DFT results

compound	space group	case	functional	calculated bandgap [eV]	lab value
AuCNS	P63mc	-	r²SCAN	1.4	-
cubic lead titanate	Pm-3m	-	PBEsol	1.6	-
CoAsP	P21	-2.4% biaxial strain in the (001) plane	PBE	0.4	-
W4S5Se3	P3m1	-3% biaxial strain in the (0001) plane	HSE06@PBE	1.2	-
Ba3SrNb2O9	P63/mmc	at 6 GPa	WC	3.3	-
cubic cesium lead bromide	-	-	HSE06@PBE	2.0	-
WMoS4	P-6m2	-2.4% uniaxial strain along [11-20]	GFN1-xTB (tight binding)	1.1	unstrained WMoS4 (alloy, P63/mmc): band gap = 1.4 eV (photoluminescence at ambient conditions)
InGa3Te4	P3m1	-1% uniaxial strain along [1-100]	LDA	0.2	-
Cr3TaCN3	P3m1	-0.8% uniaxial strain along [0001]	WC	0.0	-
KTaO3	Pm-3m	+0.8% biaxial strain in the (111) plane	PBEsol	2.0	unstrained KTaO3 (Pm-3m): band gap = 3.5 eV (powder, diffuse reflectance)
MgZn4O5	I-4	-1% biaxial strain in the (001) plane	PBEsol	1.1	Mg0.2Zn0.8O (wurtzite, P63mc): band gap = 3.58 eV (film, 300 K, UV-Vis transmittance and reflectance)
W2Si3	Fmmm	-	PBE	0.0	-
Zr3ScN	Cmcm	-	PBEsol	0.0	-
ZrGeO4	Cmmm	-	GW (G₀W₀@PBE)	2.6	-
HfNb5	P2/m	-	r²SCAN	0.0	-
tin disulfide	Pa-3	-	LDA	0.0	SnS2 (2H polytype, hexagonal layered, P-3m1): band gap = 2.25 eV (single crystal, 300 K, FTIR optical absorption)